Calculated properties

r2SCAN run on GeLu2MgO6 (R3), ε_biax = +2.4% in the (0001) plane, all other strains zero (remark: without LO-TO splitting) finished: highest zone-center phonon = 639 cm-1
optB86b-vdW run on LaNiTi2 (P4/mmm) finished: density of states within about 0.2 eV of the Fermi level = 1.419 states/eV per atom
PBEsol run on Mo5Nb6W (Imm2) finished: bulk modulus = 235 GPa
PBEsol run on MoRu2Si4Ti (Pm) finished: density of states within about 0.2 eV of the Fermi level = 0.662 states/eV per atom, shear modulus (Hill average) = 79.54 GPa, Young's modulus (Hill average) = 211.5 GPa, Poisson's ratio (Hill average) = 0.330, longitudinal speed of sound in a polycrystal = 6.671 km/s, transverse speed of sound in a polycrystal = 3.364 km/s
PBEsol+D3(BJ) run on MgGeSb2 (I-42d), at 1.5 GPa finished: lowest optical phonon at the zone centre (negative if imaginary) = 23.65 cm⁻¹
rMS-RPBEl run on cubic Laves phase HfV2 finished: volume = 16.1 Å³/atom [experimental value: volume 16.87 Å³/atom (diffraction)]
HISS run on AlCu2Ti (Fm-3m), (110) plane strained biaxially by -1% finished: computed band gap = 0.00 eV
r2SCAN run on O6Ra2SnZr (Fm-3m), ε_biax = +2% in the (001) plane, all other strains zero finished: static dielectric constant = 27.8
WC run on BaIn2 (Imma) finished: volume = 31.5 Å³/atom
r2SCAN run on Ga2Li2S3Se (C2), [001]–[010] shear strain: +6.75% finished: energy relative to the unstrained cell = 7.621 meV/atom, shear stress = 1.746 GPa
DD-r²SCANH run on HgSe2Zn (Pmc2_1) finished: computed smallest direct gap = 1.062 eV
SevenNet-0 (machine-learned potential) run on Al2O7Si2 (C2/m) finished: lowest optical phonon at the zone centre (negative if imaginary) = 55.47 cm⁻¹
GW (G0W0@HSE06) run on pseudocubic Si3P4 (P-43m) finished: computed smallest direct gap = 1.309 eV
MACE-MPA-0+D3(BJ) (machine-learned potential) run on lutetium orthotantalate (Cmc2_1) finished: volume = 13.1 Å³/atom [experimental value: LuTaO4 (P2/c): volume 11.92 Å³/atom (diffraction)]
PBEsol run on PtPdIn (C2/m), +1.8% shear strain between [010] and [001] finished: density of states within about 0.2 eV of the Fermi level = 0.331 states/eV per atom, energy relative to the unstrained cell = 1.102 meV/atom, shear stress = 1.218 GPa
PET-OMat-S+D3(BJ) (machine-learned potential) run on trigonal silver fulminate (AgCNO), at p = 8 GPa finished: volume = 13.2 Å³/atom [experimental value: AgCNO (R-3) at ambient pressure: volume 16.27 Å³/atom (diffraction)]